First-principles data

| formula | symmetry | case | functional | cell volume per atom [Å³ per atom] | experimental value |
|---|---|---|---|---|---|
| La3CeO4 | Amm2, No. 38 | at 15 GPa | DFT-PBE | 19.4 | - |
| LiHS | Pmc21 | - | PBE+D3(BJ) | 14.9 | volume 15.81 Å³/atom (diffraction) |
| HfZrTi2O8 | Cm, No. 8 | uniaxial strain ε = -1% along [010] | DFT-r2SCAN | 13.2 | - |
| PbRuP2 | R3m, No. 160 | - | PET-OMat-S (machine-learned potential) | 23.2 | - |
| δ′-NbN | - | P63/mmc (form 2) before relaxation | MACE-MPA-0 (machine-learned potential) | 10.9 | volume 10.55 Å³/atom (diffraction) |
| C3GeSi6 | R3m, No. 160 | - | DFT-PBEsol | 13.8 | - |
| Hf2TiCrN4 | P2/m, No. 10 | - | DFT-PBE | 10.5 | - |
| TaNbC2 | R-3m, No. 166 | uniaxial strain ε = +0.75% along [0001] | DFT-r2SCAN | 11.2 | - |
| Ba2ZrTiO6 | P4/mmm, No. 123 | uniaxial strain ε = +0.8% along [110] | DFT-r2SCAN | 13.9 | - |
| MnGa4 | Im-3m, No. 229 | - | DFT-PBE | 17.7 | - |
| Ti2Hf3Nb2C7 | Imm2, No. 44 | at 20 GPa | rSCAN | 10.7 | - |
| MnP-type NiSi | Pnma | +3% biaxial strain in the (001) plane | DFT-r2SCAN | 12.3 | unstrained NiSi (Pnma): volume 12.10 Å³/atom (diffraction) |
| Ti3Mo3Al2C4 | P3m1, No. 156 | at 10 GPa | DFT-PBEsol | 11.6 | - |
| CoNiSi4 | R-3m, No. 166 | uniaxial strain ε = +3% along [0001] | GFN1-xTB (tight binding) | 14.3 | - |
| tetragonal Ruddlesden-Popper Sr3Hf2O7 | - | (001) plane strained biaxially by +1.6% | MACE-MPA-0+D3(BJ) (machine-learned potential) | 15.0 | - |
| MoW3 | Fm-3m, No. 225 | - | LAK | 16.2 | - |
| In2AlAs3 | P3m1, No. 156 | - | DFT-PBEsol | 26.4 | - |
| LaCoO3 | Imma, No. 74 | FM | DFT-PBEsol | 10.9 | LaCoO3 (Pm-3m): volume 11.15 Å³/atom (diffraction) |
| HgZnS2 | P3m1, No. 156 | (0001) plane strained biaxially by -1.2% | PBE+U | 23.1 | - |
| Y3ScP4 | Pm-3m | - | DFT-PBEsol | 21.1 | - |
| Ti2CN | R-3m, No. 166 | (0001) plane strained biaxially by +3% | GFN1-xTB (tight binding) | 9.9 | - |
| PbF2 | Fm-3m | - | BLYP | 18.8 | volume 17.38 Å³/atom (diffraction) |
| SnSi2O6 | C2, No. 5 | - | DFT-PBE | 14.9 | - |
| Li4CuAsF3 | P6/mmm, No. 191 | uniaxial strain ε = +0.75% along [0001] | DFT-PBEsol | 12.7 | - |